MgPbSSe (P1) was studied in DFT-PBEsol (remark: doubtful: it relaxed to a cell whose proportions differ from the given one's by over 8%), where its bulk modulus B_0 equals 26 GPa.
Within AM05, CoSi (Immm) is found to have a density of electronic states g(E) within roughly 0.2 eV on either side of the Fermi level of 0.556 states/eV per atom and a Fermi-surface average of v_F of 3.028 10⁵ m/s.
Ca2CuIn (P4/mmm) was studied in DFT-r2SCAN, where its cell volume per atom equals 25.2 Å3/atom.
Within r2SCAN+SOC, the Fe-Rh-In compound FeRh2In (P4/mmm) is found to have a magnetic moment of 1.16 Bohr magnetons per atom.
Within DFT (LDA), TiNbGe (P4/nmm) (remark: doubtful: it includes the strain energy of another functional's geometry) is found to have a relative total energy (P-62m phase taken as zero) of 46.69 meV/atom.
the rubidium silver carbide RbAgC2 (P4/mmm) (constrained to the KAgC2 lattice) was studied in optB88-vdW, where its calculated band-gap energy equals 2.45 eV.
Within DFT (LDA), the Nb-Ru compound Nb5Ru (P4/mmm) (+1.6% uniaxial strain parallel to [100]) is found to have a density of electronic states g(E) within roughly 0.2 eV on either side of the Fermi level of 0.792 states/eV per atom.
Within MACE-MPA-0 (machine-learned potential), HfNa2O6S (R-3) (remark: without LO-TO splitting) is found to have a highest-frequency Γ mode without LO–TO splitting of 792 cm^-1.
ordered AgGaS0.5Se1.5 (C2) ((001) biaxial strain, ε = -0.8%) was studied in DFT-r2SCAN, where its lowest optical phonon frequency at Γ (imaginary shown as negative) equals 22.32 cm^-1.
Within DFT-PBEsol, Sc5InN6 (Pmmm) is found to have a formation energy from the elements of -1.69 eV/atom.
Within DFT-HSE06, BaN2Si (I-42d) is found to have a calculated band-gap energy of 3.30 eV. Measurements on BaN2Si (Cmce) find a band gap of 4.1 eV (powder, diffuse reflectance).
Within DFT-PBEsol, ScRhPt2 (P4/mmm) is found to have a density of electronic states g(E) within roughly 0.2 eV on either side of the Fermi level of 0.808 states/eV per atom, a Fermi-surface average of v_F of 4.346 10⁵ m/s, a shear modulus (VRH average) of 116.3 GPa, a VRH-averaged elastic modulus E of 297.3 GPa, a C11 of 335.0 GPa and a C12 of 170.1 GPa.
Within PET-MAD-S 1.6 (machine-learned potential), the Cd-Sc-Ag compound CdSc3Ag2 (P4/mmm) is found to have a formation energy from the elements of -0.30 eV/atom.
Within PET-OMAD-S (machine-learned potential), the Ba-Pd-Zn compound BaPdZn2 (R-3m) is found to have a shear modulus (VRH average) of 17.48 GPa, a VRH-averaged elastic modulus E of 46.98 GPa, a C11 of 108.5 GPa, a C12 of 58.18 GPa, a C13 of 21.59 GPa and a C33 of 63.18 GPa.
OsTlOCl4 (C2/m) (+3% biaxial strain in the (100) plane) was studied in r2SCAN+rVV10, where its lowest optical phonon frequency at Γ (imaginary shown as negative) equals 35.65 cm^-1.
the hafnium tantalum niobium nitride HfTaNb4N6 (P-6m2) was studied in PET-MAD-S 1.6 (machine-learned potential), where its shear modulus (VRH average) equals 182.9 GPa, its VRH-averaged elastic modulus E equals 440.0 GPa, its C11 equals 494.2 GPa, its C12 equals 165.6 GPa, its C13 equals 81.09 GPa and its C33 equals 576.5 GPa.